DFT results

Measurements on Mn3GaN (Pm-3m) find a volume of 11.85 Å³/atom (diffraction). GGA-PBE gives manganese gallium nitride (Mn3GaN) in Pm-3m (non-spin-polarized) a volume of 10.6 Å³/atom.
r2SCAN+D3(BJ) gives MgHgZnS3 in P3m1 (under biaxial strain of -1.6% in the (0001) plane) a calculated smallest direct gap of 1.411 eV.
r²SCAN gives Ti4CN2 in I4/mmm a density of 4.973 g/cm³, a mean distance to the nearest neighbour of 2.082 Å, a lattice constant a of 4.239 Å, a lattice constant c of 8.602 Å and a mean distance from the Ti site to its first shell of neighbours of 2.118 Å.
GGA-PBE predicts that a 2D form of germanium selenide (GeSe) (uniaxial strain of +1.6% in the sheet plane, transverse to the shortest primitive vector, no Poisson relaxation) has a mean distance to the nearest neighbour of 2.567 Å, a height between the outermost atoms of 1.434 Å, a shortest distance from Se to its first shell of neighbours of 2.567 Å and a longest distance from Se to its first shell of neighbours of 2.582 Å.